Calculated properties

We ran vdW-DF-C09 on Sc4BiSb3Te4 [I4mm] (on the lattice of Sc4BiSb3Se4) and found that its computed E_gap is 0.00 eV.
We ran r2SCAN+SOC on NaCaLuH6 [P-6] (-1.5% biaxial strain in the (0001) plane) and found that its computed E_gap is 3.54 eV.
We ran hybrid DFT (HSE06) on hexagonal As1 In3 N2 [P63mc, hexagonal] and found that its computed E_gap is 0.00 eV.
We ran GFN1-xTB (tight binding) on 2H-WSe2 [P63/mmc] (+1.2% shear strain between [11-20] and [1-100]) and found that its computed E_gap is 1.35 eV. When unstrained WSe2 (2H, P63/mmc) is measured, the band gap is 1.2 eV.
When rocksaline MgMoN2 is calculated with hybrid DFT (HSE06), the computed E_gap is 1.26 eV.
We ran hybrid DFT (HSE06) on orthorhombic intermetallic CsAg2Bi [Pmmn, orthorhombic] and found that its computed E_gap is 0.00 eV.
We ran hybrid DFT (HSE06) on SiC [P3m1] (+3% uniaxial strain along [11-20], other dimensions held) and found that its computed E_gap is 2.38 eV. Measurements on unstrained SiC (4H polytype, P63mc) find a band gap of 3.26 eV.
When hexagonal Zr2AuC (zirconium gold carbide) [P63/mmc, hexagonal] is calculated with HISS, the computed E_gap is 0.00 eV.
We ran HLE17 on trigonal Be1 Ca1 H1 P1 [P3m1, trigonal] and found that its computed E_gap is 2.01 eV.
We ran DD-r2SCANH on zircon-type LuVO4 [I41/amd, tetragonal] (+1.2% [001] uniaxial strain) and found that its computed E_gap is 5.40 eV. Measurements on unstrained LuVO4 (I41/amd) find a band gap of 3.76 eV (optical absorption).
When hexagonal C1 Sb1 Zr2 [P63/mmc, hexagonal] is calculated with TM, the computed E_gap is 0.00 eV.
When orthorhombic Be4 O3 S1 [Amm2, orthorhombic] (ε_biax = -2% in the (001) plane) is calculated with TASK, the computed E_gap is 4.43 eV.
When tetragonal intermetallic Au2AgZn [P4/mmm, tetragonal] (pressurized to 12 GPa) is calculated with r2SCAN+SOC, the computed E_gap is 0.00 eV.
We ran rVV10 on SnTeSe [P1] and found that its computed E_gap is 0.00 eV.
When rhombohedral SrAg2PbCl6 (strontium silver lead chloride) [R-3, rhombohedral] (pressurized to 4.5 GPa) is calculated with GW (G0W0 from PBE), the computed E_gap is 4.57 eV.
We ran hybrid DFT (HSE06) on rhombohedral O3 Ru1 Sb1 [R3c, rhombohedral] (lattice parameters set to SbCrO3 values) and found that its computed E_gap is 0.00 eV.
When cubic intermetallic TiIr2Ga [Fm-3m, cubic] is calculated with MS-B86bl, the computed E_gap is 0.00 eV.
We ran HISS+SOC on CuPt-ordered Ga2AsSb [R3m] (+3% biaxial strain in the (0001) plane) (remark: doubtful: the gap is so narrow that the bands may be crossed or inverted) and found that its computed E_gap is 0.08 eV. In experiments on unstrained GaAs0.5Sb0.5 (alloy, F-43m), the band gap is 0.81 eV.
When trigonal Ge1 Pb1 Si4 [P3m1, trigonal] is calculated with DFT-PBEsol, the computed E_gap is 0.00 eV.
We ran DFT (r2SCAN) on orthorhombic intermetallic ScNi2Zn [Immm, orthorhombic] and found that its computed E_gap is 0.00 eV.
We ran hybrid DFT (HSE06) on ScInGa2N4 [P2/m] (+3% uniaxial strain along [001]) and found that its computed E_gap is 1.78 eV.
When tetragonal SrO (strontium oxide) [P42/mnm, tetragonal] (lattice parameters set to BaO values) is calculated with GW (G0W0 from HSE06), the computed E_gap is 3.89 eV. Experimentally, unstrained SrO (Fm-3m) has a band gap of 5.8 eV.
When hexagonal S1 Sc6 Se5 [P-62m, hexagonal] is calculated with hybrid DFT (HSE06), the computed E_gap is 0.00 eV.
We ran SCAN0 on LaNaS2 [R3m] (on the lattice of LaInS2) and found that its computed E_gap is 4.61 eV.
When trigonal ordered Cs0.5K0.5NaTe [P-3m1, trigonal] is calculated with revPBE0+SOC, the computed E_gap is 3.45 eV.
When trigonal BeZn2Te3 (beryllium zinc telluride) [P3m1, trigonal] is calculated with hybrid DFT (HSE06), the computed E_gap is 2.68 eV.
When monoclinic Sr2SnO4 (strontium tin oxide) [P21/m, monoclinic] is calculated with hybrid DFT (HSE06), the computed E_gap is 4.12 eV. In the lab, Sr2SnO4 (Cmce) shows an optical gap of 4.6 eV (roughly, at an unstated temperature, by optical absorption).
When tetragonal B1 P1 Si2 [I-42d, tetragonal] (pressurized to 4 GPa) is calculated with hybrid DFT (HSE06), the computed E_gap is 0.88 eV.
When TiTa2Ru5Al2 [P4/mmm] is calculated with hybrid DFT (HSE06), the computed E_gap is 0.00 eV.
When cubic Hf1 K2 O6 Te1 [Fm-3m, cubic] is calculated with RS-DDH, the computed E_gap is 5.12 eV.
We ran hybrid DFT (HSE06) on monoclinic intermetallic Ti2W [C2/m, monoclinic] and found that its computed E_gap is 0.00 eV.
We ran AM05 on trigonal Be3 Cd3 S2 Se4 [P3m1, trigonal] and found that its computed E_gap is 1.16 eV.